ZrSnS$_4$ (space group C2/m), two-dimensional crystal, 2L | PBE+D3(BJ) | IP 6.5 eV
SiGe(001) slab (space group Pmma), 22.0-Å-thick slab passivated with hydrogen | HSE06@PBE | IP 4.8 eV
Sn$_2$GeBi$_3$Sb$_3$Se$_{12}$, two-dimensional crystal | revPBE (remark: doubtful) | IP 5.3 eV
CdHgZn$_2$S$_4$(11$\bar{2}$0) slab (space group P3m1), 9.8-Å-thick slab | DFT (r2SCAN) | IP 6.0 eV
PbCdTe$_2$ (space group R3m), two-dimensional crystal, number of layers: 1 | DFT (LDA) (remark: doubtful) | IP 5.4 eV
InGaN$_2$(110) slab (space group I$\bar{4}$2d), 6.8-Å-thick slab | DFT (r2SCAN) | IP 5.6 eV
GaAlP$_2$(11$\bar{2}$0) slab (space group P3m1), 9.7-Å-thick slab | DFT (LDA) | IP 5.8 eV
Hg$_2$Zn$_2$Se$_2$TeS(11$\bar{2}$0) slab (space group R3m), 10.7-Å-thick slab | DFT (PBE) | IP 5.4 eV
MgSn$_5$O$_6$ (space group Pmm2), two-dimensional crystal, number of layers: 1 | PBE+D3(BJ) (remark: doubtful) | IP 5.0 eV
HfZrO$_4$(110) slab (space group I4$_1$/a), 5.4-Å-thick slab | DFT (PBEsol) | IP 5.3 eV
InGa3Se4 (space group P21/m), sheet, 2 layers | PBEsol+D3(BJ) | IP 5.4 eV
LiBeAs (space group P4/nmm), (100) surface, 5.6 Å film | HSE06@PBE | IP 4.6 eV
MgCdTe$_2$(11$\bar{2}$0) slab (space group R3m), 13.9-Å-thick slab | PBE0@PBE | IP 6.4 eV
SiO$_2$, (0001)-oriented film, about 7 Å thick, with sulfur in place of the outermost oxygen | DFT (LDA) | IP 7.3 eV
InGaP2 (space group P3m1), (11-20) surface, 6.0 Å film | DFT (PBEsol) | IP 5.5 eV
W2S3Se (space group P21/m), sheet, 1 layer | TPSS (remark: doubtful) | IP 5.4 eV
ZrSSe, two-dimensional crystal | PW91 (remark: doubtful) | IP 6.0 eV
tetragonal AgInSe$_2$(110) slab, 8.8-Å-thick slab | DFT (PBE) | IP 5.6 eV
wurtzite MgSe (space group P63mc), (11-20) surface, 6.3 Å film | DFT (r2SCAN) | IP 6.3 eV
BaCdAsF(100) slab (space group P4/nmm), 8.8-Å-thick slab | DFT (LDA) | IP 3.7 eV
KAlF$_4$(100) slab (space group I$\bar{4}$m2), 18.3-Å-thick slab | DFT (PBE) | IP 8.9 eV
LiGaSSe(100) slab (space group Pmn2$_1$), 3.9-Å-thick slab | HSE06@PBE | IP 6.7 eV
Sn6TeSSe10, sheet | DFT (PBEsol) (remark: doubtful) | IP 5.8 eV
TiVO$_4$(100) slab (space group P$\bar{4}$2$_1$m), 9.1-Å-thick slab | DFT (r2SCAN) | IP 5.8 eV
barite-type KO$_4$Cl(001) slab, 7.4-Å-thick slab | PBE+D3 | IP 7.4 eV
GaAl$_4$As$_5$(100) slab (space group Imm2), 6.0-Å-thick slab | DFT (PBEsol) | IP 5.3 eV
2H-WS$_2$, two-dimensional crystal, number of layers: 1 | revTPSS | IP 5.7 eV [measured: WS2 (R3m): ionisation energy = 5.74 eV (film, 1 layer)]
beta-Ge$_3$N$_4$(0001) slab (space group P6$_3$/m), 4.7-Å-thick slab | DFT (PBEsol) | IP 6.2 eV
Si(001) slab (space group C2/m), 4.7-Å-thick slab passivated with hydrogen | DFT (PBEsol) | IP 5.1 eV
CdGeBr$_6$ (space group R3), two-dimensional crystal, number of layers: 1 | DFT (LDA) | IP 6.8 eV
SnGeSiN$_4$(010) slab (space group P2$_1$/m), 7.9-Å-thick slab | PBE+D3(BJ) | IP 5.6 eV
InAlO$_3$(11$\bar{2}$0) slab (space group R3c), 10.4-Å-thick slab | hybrid DFT (HSE06) | IP 7.6 eV